Calculated properties

Within SevenNet-0 (machine-learned potential), Pb$_{2}$ZrSnO$_{6}$ (space group No. 160) is found to have a cell volume per atom of 15 Å³ per atom. NaLiV$_{2}$O$_{6}$ (space group No. 15) (-2% biaxial strain in the (001) plane) was studied in PBEsol, where its cell volume per atom equals 13 Å³ per atom. As measured, unstrained NaLiV2O6 (C2/c) has a volume of 13.27 Å³/atom (diffraction).